Simulation summary

InGeCrF$_6$ (P3), +1.5% [11$\bar{2}$0] uniaxial strain, lateral dimensions fixed
functional: TASK
net magnetization: 0.3 μB per atom

potassium cobalt arsenide KCo$_2$As$_2$ (I4/mmm)
functional: DFT-PBEsol
softest optical mode frequency at q = 0 (negative if unstable): 115.6 cm-1
phonon-limited basal-plane resistivity at 300 K: 17.45 micro-ohm cm
phonon contribution to the c-axis resistivity at 300 K: 81.67 micro-ohm cm
EPC constant λ: 0.219
electron mean free path at 300 K: 10.19 nm

calcium zinc phosphide CaZnP (C2/m)
functional: DFT-PBEsol
θ$_D$ from the mean sound velocity: 357.6 K

Mg$_4$Hg$_2$Se$_4$TeS (Cm)
functional: DFT-HSE06
calculated lowest direct band-gap energy E$_{dir}$: 1.386 eV

Fe-Pd-Al compound Fe$_2$Pd$_2$Al (R$\bar{3}$m)
functional: r2SCAN+rVV10
ΔE$_f$: -0.3 eV/atom

Zr-Ni-In compound Zr$_6$NiIn$_2$ (P$\bar{6}$2m)
functional: SevenNet-l3i5 (machine-learned potential)
C44: 31.16 GPa
Poisson's ratio from the Hill-averaged bulk and shear moduli: 0.384
longitudinal sound velocity v$_l$ (polycrystalline): 4.206 km/s
transverse sound velocity v$_t$ of the polycrystalline aggregate: 1.823 km/s
θ$_D$ from the mean sound velocity: 219.4 K

PbSi$_3$CGe$_3$ (Pmm2)
functional: DFT-PBEsol
ΔE$_f$: 0.3 eV/atom

Ta2W5 (I4/mmm)
functional: DFT-PBEsol
mean atomic volume: 16 Å³ per atom

chalcopyrite magnesium silicon arsenide, (001) biaxial strain, ε = -1.5%
functional: DFT (LDA)
calculated electronic band gap: 1.2 eV
experiment: unstrained MgSiAs2 (I-42d): band gap = 1.83 eV

CdI2-type hafnium(IV) sulfide
functional: r2SCAN+D3(BJ)
mean atomic volume: 22 Å³ per atom

D1a WNi$_4$
functional: SevenNet-0 (machine-learned potential)
max. Γ phonon freq. (computed cell): 241.4 cm-1

ordered MgSiP$_{1.5}$As$_{0.5}$ (C2)
functional: PET-OMat-S (machine-learned potential)
remark: without LO-TO splitting
top zone-centre optical mode: 459 cm-1